formula, symmetry, case, observed, theory, cell volume per atom [Å3/atom]
Ti2Sn, "P6_3/mmc, no. 194", under uniaxial strain of +1.5% in the [11-20] direction, unstrained Ti2Sn (P63/mmc): volume 17.81 Å³/atom (diffraction), r²SCAN, 18.3
LaLiCu2Ni2, "P-3m1, no. 164", biaxially strained by -1% in the (10-10) plane, -, N12, 15.3